DFT results

* Mg2RuCd (Imm2), using the Mg2RuIn cell parameters: DFT (PBEsol) density of states within about 0.2 eV of the Fermi level 0.543 states/eV per atom, mean Fermi velocity 4.482 10⁵ m/s, Drude plasma energy (mean over directions) 4.404 eV, resistivity times mean free path, ρλ (mean over directions) 12.58 10⁻¹⁶ Ω m²
* pyrochlore Lu2V2O7 (Fd-3m), -1.2% [110] uniaxial strain: DFT (r2SCAN) volume 11.0 Å³/atom
* KSnFI2 (P2_1/m), ε_biax = +3% in the (001) plane, all other strains zero: SevenNet-l3i5+D3(BJ) (machine-learned potential) (remark: doubtful: it relaxed to a cell whose proportions differ from the given one's by over 8%; without LO-TO splitting) top optical phonon 329 cm-1
* Ga5AlP4As2 (P3m1), +1% [11-20] uniaxial strain: DFT-LDA energy relative to the unstrained cell 0.807 meV/atom, uniaxial stress, positive in tension 1.230 GPa
* SrCa5O6 (C2/m): r2SCAN+rVV10 volume 14.2 Å³/atom
* Pt2Al3 (I4/mmm): hybrid DFT (HSE06) (remark: without LO-TO splitting) top optical phonon 425 cm-1
* CsCdBi (P4/nmm): DFT (r2SCAN) volume 39.3 Å³/atom
* BaNiPF (P4/nmm), ε_biax = +1.6% in the (001) plane, all other strains zero: PBEsol+DMFT largest lasting moment of a d shell in the paramagnet 0.029 μB, largest instantaneous moment of a d shell 0.922 μB, mass enhancement of the quasiparticles 1.122
* Ta3TiCN3 (Pm): DFT (r2SCAN) theoretical band gap 0.00 eV
* KNaSrSn (F-43m): DFT (PBEsol) energy of formation -0.30 eV/atom
* AgSbO2 (C2/c): MACE-MPA-0 (machine-learned potential) (remark: doubtful: it relaxed to a cell whose proportions differ from the given one's by over 8%) bulk modulus 27 GPa
* GaZn5 (P-3m1), using the GaAl5 cell parameters: DFT (PBEsol) mean distance to the nearest neighbour 2.792 Å, mean distance from the Zn site to its 12 nearest neighbours 2.838 Å
* NaAgMgSnS4 (I-4): MACE-MPA-0 (machine-learned potential) elastic constant C44 15.62 GPa, Poisson's ratio (Hill average) 0.358
* Ba2BiNbO6 (R-3), +1% biaxial strain parallel to (0001): DFT (PBEsol) (remark: without LO-TO splitting) top optical phonon 728 cm-1
* Ta4NbMoC3 (P3m1): DFT (r2SCAN) phonon-limited resistivity at 300 K 17.7 μΩ cm
* MgIn2S4 (P-42m): DFT (PBEsol) volume 24.6 Å³/atom; vs experimental value: MgIn2S4 (Fd-3m): volume = 21.80 Å³/atom (diffraction)
* ZnN6 (C2): optB88-vdW volume 13.8 Å³/atom
* LiNbS3 (Amm2): DFT (PBEsol) density of states within about 0.2 eV of the Fermi level 0.023 states/eV per atom
* FeGeO3 (Pmma): rVV10 (remark: without LO-TO splitting) top optical phonon 689 cm-1
* TiAl5 (C2/m): DFT (PBEsol) bulk modulus 96 GPa
* Ba2RuRhSn2 (P-4m2): PET-MAD-S 1.6 (machine-learned potential) elastic constant C44 17.48 GPa, Poisson's ratio (Hill average) 0.261, longitudinal speed of sound in a polycrystal 3.112 km/s, transverse speed of sound in a polycrystal 1.770 km/s, elastic Debye temperature 191.3 K
* Be2Zn2TeSe3 (Pm), +2% biaxial strain in the (100) plane: DFT (r2SCAN) static permittivity 9.2
* GaBAl4N6 (Cm): DFT (PBEsol) static permittivity 9.4
* VPd2Ag (P4/mmm): RPA@r2SCAN energy of formation -0.20 eV/atom
* CaYNO (P4/mmm): WC energy of formation -2.40 eV/atom
* Pd5Pb7 (I4mm), on the lattice of Pd5Sn7: hybrid DFT (HSE06) theoretical band gap 0.00 eV
* CoNb (P4/mmm): DFT (PBEsol) density of states within about 0.4 eV of the Fermi level 1.107 states/eV per atom, highest zone-centre vibration of the computed cell 278.7 cm⁻¹
* Al2NP (P3m1): PET-OMat-S (machine-learned potential) bulk modulus 113 GPa
* VPd3Cu2 (P4/mmm): HISS+SOC theoretical band gap 0.00 eV
* ScInSb2Te6 (R3m): rSCAN density of states within about 0.2 eV of the Fermi level 0.172 states/eV per atom
* TaNb2AsSb2 (Imm2): PET-OMAD-S (machine-learned potential) energy of formation -0.31 eV/atom
* TlNaTeBr4Cl2 (C2): AM05 (remark: doubtful: it includes the strain energy of another functional's geometry) energy of formation -0.85 eV/atom